Simulation summary

DFT-PBEsol run on Mg4SSeTe2 (space group R3m, no. 160) finished: effective mass of electrons = 0.20 m0
HSE12+SOC run on CaLiBi (space group I4/mmm, no. 139) finished: mean atomic volume = 28 Å³ per atom
DFT-r2SCAN run on GaAl2BP4 (space group P3m1, no. 156) finished: mean atomic volume = 18 Å³ per atom
HSE12 run on Rb4Li2BiSb (space group Amm2, no. 38), uniaxially strained by -1.5% along [001] finished: calculated direct gap Eg,dir = 1.408 eV, elastic strain energy = 0.469 meV atom⁻¹, axial stress under uniaxial loading (tensile positive) = -0.247 GPa
DFT-r2SCAN run on Mg2C3 (space group Pnnm, no. 58), under +4.5% shear between [001] and [010] finished: elastic strain energy = 2.169 meV atom⁻¹, shear stress τ = 1.236 GPa
LC-ωPBE run on BaAl2Se4 (space group Cccm) finished: calculated band-gap energy = 8.9 eV
SCAN+rVV10 run on Cs2Na2CdP2 (space group R-3m, no. 166) finished: E_f = -0.4 eV/atom
DFT-r2SCAN run on CdCN2 (space group R-3m, no. 166) (remark: without LO-TO splitting) finished: top zone-centre optical mode = 2042 cm⁻¹
DFT-r2SCAN run on Ti4TaAg3 (space group P4/mmm) finished: mean atomic volume = 17 Å³ per atom
optB86b-vdW run on SrRuGa (space group P4/nmm) finished: mean atomic volume = 23 Å³ per atom
SevenNet-l3i5 (machine-learned potential) run on BeHgMg2S4 (space group R3m, no. 160) finished: K0 = 56 GPa
HISS run on CuFe2IO6 (space group R3) (remark: without LO-TO splitting) finished: top zone-centre optical mode = 755 cm⁻¹
DFT-r2SCAN run on CaNi4O8 (space group R-3m, no. 166), uniaxial ε_[0001] = -1.5%, ε⊥ = 0 finished: mean nearest-neighbour distance = 1.916 Å, minimum first-shell coordination distance d_min of Ca = 2.338 Å, distance from calcium to the furthest atom in its first coordination sphere = 2.338 Å
DFT-r2SCAN run on scheelite-type SrMoO4 finished: lattice parameter a = 5.411 Å, c-axis length = 11.98 Å, volumetric mass density = 4.686 g/cm³, mean nearest-neighbour distance = 1.909 Å [lab value: a = 5.391, c = 12.012 Å (tetragonal scheelite, 300 K, powder XRD), density = 4.662 g/cm³ (scheelite)]
vdW-DF-cx run on SrMg2F6 (space group P-31m, no. 162) finished: lowest zone-center optical phonon frequency (negative if imaginary) = 91.10 cm⁻¹
DFT-HSE06 run on Au2CdSiTe4 (space group I-42m, no. 121), at the lattice parameters of Au2ZnSiTe4 finished: calculated band-gap energy = 0.5 eV
DFT-r2SCAN run on BaGaNbO5 (space group C2/c, no. 15) finished: E_f = -2.8 eV/atom
N12 run on stannite-type Cu2HgSnSe4 finished: lowest zone-center optical phonon frequency (negative if imaginary) = 39.67 cm⁻¹
DFT-PBEsol run on HgZn2S2Te (space group P3m1) finished: mean atomic volume = 24 Å³ per atom
DFT (LDA) run on Ta2NbRe (space group Fm-3m, no. 225) finished: mean atomic volume = 16 Å³ per atom
DFT-HSE06 run on GeTaSi2C3Sn (space group Cm, no. 8) finished: mean atomic volume = 15 Å³ per atom
LDA+U run on Cs2NiPdCoS4 (space group C2/m) finished: highest spin magnetic moment among all atomic sites = 2.000 μB
HSE12 run on SrMg3Pd2 (space group P6/mmm, no. 191) finished: electronic density of states near the Fermi level (within about 0.2 eV) = 0.346 states/eV per atom
DFT (LDA) run on NbAuAl (space group P63/mmc, no. 194) (remark: without LO-TO splitting) finished: top zone-centre optical mode = 340 cm⁻¹
HSEsol+SOC run on Pt (space group Fm-3m) finished: mean atomic volume = 15 Å³ per atom [lab value: volume = 15.08 Å³/atom (diffraction)]
PET-OMat-S (machine-learned potential) run on Mg6CuAg (space group I4/mmm, no. 139) finished: mean atomic volume = 20 Å³ per atom
r²SCAN+SOC run on SrPdCd4 (space group P-6m2, no. 187) finished: mean atomic volume = 23 Å³ per atom
DFT-PBEsol run on Ga2Al3P4As (space group Imm2, no. 44), pressurized to 8 GPa (remark: without LO-TO splitting) finished: top zone-centre optical mode = 496 cm⁻¹
DFT-PBEsol run on Sr2Au3Sn (space group R-3m, no. 166) finished: lowest zone-center optical phonon frequency (negative if imaginary) = 42.79 cm⁻¹, 300 K lattice-scattering resistivity in the basal plane = 23.06 μΩ-cm, phonon-induced electrical resistivity in the c direction at 300 K = 14.57 μΩ-cm, EPC constant λ = 0.437, electronic mean free path at T = 300 K = 7.864 nm
HSEsol run on cubic RuTe2, pressurized to 2 GPa finished: calculated direct gap Eg,dir = 0.959 eV
DFT-PBEsol run on WNbSi2 (space group P4mm, no. 99) finished: orientationally averaged ρλ figure of merit = 15.25 10⁻¹⁶ Ω m², in-plane ρ0 × λ (⊥ c) = 12.14 10⁻¹⁶ Ω m², (ρλ)_c = 31.34 10⁻¹⁶ Ω m², Poisson's ratio (Hill) = 0.257, polycrystalline P-wave velocity = 6.369 km s⁻¹, vt (polycrystal) = 3.643 km s⁻¹
MACE-MPA-0 (machine-learned potential) run on Ca9Te2Se (space group C2/m, no. 12) finished: Voigt–Reuss–Hill shear modulus = 8.66 GPa, Young's modulus (Voigt–Reuss–Hill average) = 22.84 GPa, Poisson's ratio (Hill) = 0.319, polycrystalline P-wave velocity = 3.642 km s⁻¹, vt (polycrystal) = 1.879 km s⁻¹, ΘD (elastic) = 184.4 K